Task: estimate the MACE-MPA-0+D3(BJ) (machine-learned potential) result for CaLu2ZrO6 in R3.
Answer: B_0 146 GPa

Q: What does SCAN+rVV10 give for BaRhIrSi2 in I-4m2?
A: The formation energy per atom is -0.92 eV/atom.

Task: estimate the r2SCAN+D3(BJ) result for C₃H₂₀N₄O₁₀ in Fmm2 (at p = 3 GPa).
Answer: largest O–ligand distance in the first coordination shell 1.285 Å and relative volume change -8.075 %

Q: What does PBEsol+D3(BJ) give for NaAs₃O₄I₂ in Amm2 (at p = 4 GPa)?
A: The m_e* is 0.26 m_0.

Task: estimate the HSE06 result for GaAl₃N₂P₂ in P3m1 ((11-20)-plane biaxial strain: +1.5%).
Answer: calculated band gap 0.00 eV

Q: What does DD-RSH-CAM give for GaAl₃P₂Sb₂ in Amm2 ([001] axis strained uniaxially by -3%)?
A: The calculated smallest valence-to-conduction band gap at the same k-point is 1.131 eV.

Task: estimate the r2SCAN result for CuInSn₂O₆ in R3 ([11-20] axis strained uniaxially by +1%).
Answer: strain energy 0.694 meV/atom and σ_uniaxial (tensile > 0) 1.960 GPa

Q: What does MACE-MPA-0 (machine-learned potential) give for MnTe in P6₃/mmc ((0001)-plane biaxial strain: +2%)?
A: The average volume per atom is 24.2 Å³/atom.
Measurements on unstrained MnTe (P63/mmc) find a volume of 24.89 Å³/atom (diffraction).

Task: estimate the BLYP result for CaNb₂S₆ in C2/m.
Answer: calculated band gap 0.94 eV

Task: estimate the SCAN result for Rb2Pt4SeS5 in Cm.
Answer: calculated band gap 1.52 eV

Q: What does HSE06 give for MgSiO3 post-perovskite in Cmcm (-1.2% uniaxial strain along [100])?
A: The calculated smallest valence-to-conduction band gap at the same k-point is 7.211 eV, the strain energy is 2.422 meV/atom and the σ_uniaxial (tensile > 0) is -7.737 GPa.
Measurements on unstrained MgSiO3 (enstatite, Pbca) find a band gap of 8.8 eV (300 K, normal-incidence specular reflectance).

Task: estimate the SevenNet-l3i5 (machine-learned potential) result for Mg₂Co₂Si in P4/mbm (in the unit cell of Mg₂Co₂Ge).
Answer: B_0 86 GPa